Calculated properties

* Y₂O₃ [R-3c]: DFT (PBEsol) calculated lowest direct bandgap 4.579 eV [expt.: Y2O3 (Ia-3): band gap = 5.6 eV (approximate)]
* chalcopyrite CuAlS₂, under uniaxial strain of -2% in the [001] direction: DFT (PBE) calculated lowest direct bandgap 1.639 eV [expt.: unstrained CuAlS2 (chalcopyrite, I-42d): band gap = 3.5 eV (direct)]
* Ge₂SiN₄ [Cc], under uniaxial strain of -3% in the [010] direction: r2SCAN meta-GGA calculated lowest direct bandgap 3.301 eV
* GaP, freestanding sheet: PBE+D3 calculated lowest direct bandgap 2.014 eV
* w-BN [P63mc]: PBE0 calculated lowest direct bandgap 10.64 eV [expt.: BN (hexagonal (h-BN), P63/mmc): smallest direct gap = 6.45 eV (film, doped, 300 K, photocurrent excitation spectroscopy)]
* AlBN2, sheet: HSE06@PBE calculated lowest direct bandgap 4.639 eV
* AgCuHgI₄ [P222], ε_biax = +2% in the (001) plane: HSEsol calculated lowest direct bandgap 1.517 eV
* SiO2 [P3121], at 5 GPa: HSE06@PBE calculated lowest direct bandgap 8.121 eV [expt.: SiO2 (P42/mnm) at ambient pressure: optical gap = 8.75 eV (single crystal, 290 K, optical absorption threshold)]
* 2H-WSe₂, ε = +3% along [11-20], all other strain components zero: PBE0 calculated lowest direct bandgap 2.514 eV [expt.: WSe2 (P63/mmc): smallest direct gap = 1.69 eV (as the energy of the A exciton, extrapolated to 0 K, by reflectance contrast spectroscopy, on a flake 20 nm thick)]
* tetragonal perovskite SrZrO₃, under uniaxial strain of +1.6% in the [001] direction: DFT (PBE) calculated lowest direct bandgap 3.680 eV
* La₃YO₆ [P3m1]: HSE06@PBE calculated lowest direct bandgap 5.929 eV
* ordered Hf₀.₅Zr₀.₅O₂ [P-4m2]: GW (G0W0 from PBE) calculated lowest direct bandgap 6.008 eV